Formula; Space group; System; Method; Remark; Result; measured
rhombohedral Na₂ZrMoO₆; R3, no. 146; -; PET-OMAD-S (machine-learned potential); -; "elastic tensor component C44 47.27 GPa; Voigt-Reuss-Hill Poisson ratio ν_VRH 0.288; aggregate compressional wave velocity VP 6.439 km/s; S-wave velocity of the polycrystalline material 3.514 km/s; ΘD (elastic) 508.0 K"; -
monoclinic Mo₂Re₂S₅Se₃; Pm, no. 6; +1.6% uniaxial deformation along [010], cell otherwise fixed; PBE+D3(BJ); -; "mean NN distance 2.424 Å; shortest center-to-vertex distance in the Mo coordination polyhedron 2.386 Å; maximum distance from Mo to its first-shell neighbors 2.574 Å"; -
monoclinic CoFe₃B₄; Pm, no. 6; -; revPBE; -; magnetization M 0.44 μB/atom; -
trigonal Mo₄STe₇; P3m1, no. 156; -; rev-vdW-DF2; -; "a 3.486 Å; unit-cell parameter c 27.70 Å; theoretical density 7.458 g cm⁻³; mean NN distance 2.682 Å; shortest center-to-vertex distance in the Te coordination polyhedron 2.721 Å; maximum distance from Te to its first-shell neighbors 2.740 Å"; -
α-Mg₃Sb₂; -; -1% (101̄0) biaxial strain; PW91; -; V/N 26.6 Å³/atom; unstrained Mg3Sb2 (P-3m1): volume 26.18 Å³/atom (diffraction)
orthorhombic GaAlPSb; Pmm2, no. 25; -; GGA-PBE; -; lowest q = 0 optical phonon frequency ν_opt (minus sign if imaginary) 78.54 cm-1; -
rhombohedral TiAl₃O₆; R3, no. 146; -; r²SCAN; -; magnetization M 0.10 μB/atom; -
orthorhombic Pt₅CoAl₆; Cmmm, no. 65; -; GGA-PBE; -; magnetization M 0.07 μB/atom; -
zinc-blende SnSi; -; -4.5% (111) biaxial strain, out-of-plane dimension fixed; GGA-PBEsol; -; "mean NN distance 2.512 Å; shortest center-to-vertex distance in the Sn coordination polyhedron 2.512 Å; maximum distance from Sn to its first-shell neighbors 2.542 Å"; -
tetragonal Ta₂MnFe; P4/mmm, no. 123; -; GGA-PBE; without LO-TO splitting; highest Γ-point phonon frequency 265 cm-1; -
trigonal InGaN₂; P3m1, no. 156; -2% (0001) biaxial strain; GGA-PBEsol; -; "total energy per atom referenced to zero strain 10.61 meV/atom; average of the two in-plane principal stresses (tension taken as positive) -6.445 GPa"; -
hexagonal WN; P6₃mc, no. 186; -; GGA-PBE; -; electronic DOS in a window of about ±0.2 eV centered on the Fermi energy 0.700 states/eV per atom; -
cubic Ni₂CoSn; Fm3̄m, no. 225; -; PW91; -; magnetization M 0.37 μB/atom; -
cubic Co₃S₄; Fd3̄m, no. 227; +1.6% uniaxial deformation along [001], cell otherwise fixed; PET-MAD-S 1.6 (machine-learned potential); -; "total energy per atom referenced to zero strain 2.632 meV/atom; uniaxial normal stress (compression negative) 3.609 GPa"; -
InGaS2; P-3m1; +0.75% biaxial strain in the (0001) plane; HSE06@PBE; -; computed VBM–CBM gap 1.63 eV; -
cubic Rb₃CsCl₃I; Pm3̄m, no. 221; -; SevenNet-l3i5 (machine-learned potential); -; V/N 43.6 Å³/atom; -